Computed values

Compound & Space group & System & Functional & Remark & Result & experimental value \\
\hline
B1 RbF & - & start: r²SCAN & G0W0@r2SCAN & - & smallest vertical quasi-particle gap at the G₀W₀ level with an r²SCAN reference 9.97 eV; direct QP gap minus fundamental QP gap (G_0W_0 from r2SCAN) 0.11 eV & band gap 10.3 eV (NaCl structure) \\
AlCsSi(001) & P4/nmm, tetragonal & - & PBE & - & surface energy per unit area 0.01 J m⁻² & - \\
three-coordinated fluorine in 3.2-nm-thick HfO₂ on top of 1.3-nm-thick SiO₂ with a dipole potential step of +0.2 V & - & - & PBEsol & - & equivalent SiO₂ thickness 2.02 nm & - \\
AlN doped with magnesium (10^15.7 cm⁻³) and indium (10^19 cm⁻³) and annealed at 850 °C following growth at 1100 °C in 10^0 bar of hydrogen with anion share 1 & - & - & VASP (PBEsol with hybrid band edges) & hydrogen from H2 or its compound with the anion, whichever gives it the lower chemical potential & acceptor ionization energy 1.22 eV & - \\
GaCdI₃ & P-31m, trigonal & - & r2SCAN+rVV10 & - & V/N 43.9 Å3/atom & - \\
Pa2SbTe & Fm-3m & no spin & r2SCAN+rVV10 & - & ρ_calc 11.62 g/cm3; atomization energy per atom 5.39 eV/atom; N(EF) 2.14 per eV per atom & - \\
W₂ScCsO₈ & P-3m1, trigonal & - & DD-r2SCANH with spin-orbit coupling & - & DD-r²SCANH Eg(min. direct) − Eg(fundamental) 0.05 eV & - \\
system of composition Ga₄AsSb₃ & - & - & PBEsol & - & ΔEf relative to the binaries 22.1 meV atom⁻¹ & - \\
Ni & Fm-3m & no spin & r2SCAN & - & V/N 10.4 Å3/atom & Ni (Fm-3m): volume 10.94 Å³/atom (diffraction) \\
beryllium-doped GaAs with a dopant concentration of 10^17 cm⁻³, annealed at 550 °C after growth at 650 °C, an anion share of 0.4 and a hydrogen partial pressure of 10^−1 bar & - & - & our DFT code (r2SCAN) & an upper limit & base-10 logarithm of the compensating charge per cubic centimeter 12 & - \\
Ge-doped GaSb (10^19.65 cm⁻³) grown at 650 °C with an anion share of 0 & - & - & our DFT code (r2SCAN) & in holes, at the solubility limit & log10 of the doping limit in cm⁻³ 20.69 & - \\
In-doped Cu (0.07% In, grain size d = 120 nm, Σ5(310) GBs) & - & - & PBE segregation energy in McLean's isotherm & - & solute remaining in the grains 0.000 at% & - \\
SnO doped with sodium (10^19.56 cm⁻³) and lead (10^19.4 cm⁻³) at a growth temperature of 300 °C and an anion share of 1 & - & - & our DFT code (r2SCAN) & an upper limit & base-10 logarithm of the compensating charge per cubic centimeter 12 & - \\
ZrO2: monoclinic ZrO2 with 1 C and 2 Y added, and 2 Zr removed, structure 95ed57 & - & - & our DFT code (PBEsol) & - & ΔE vs. initial structure -0.66 eV & - \\
Al₆HoCa & P-6m2, hexagonal & - & r2SCAN & 4f levels left out & theoretical bandgap energy 0.00 eV & - \\
⅔ H + ⅓ SH on Ge(111) & - & - & our DFT code (LDA) & - & reaction energy for surface grafting -0.125 eV per site; ionisation energy 4.69 eV; χ 4.69 eV & - \\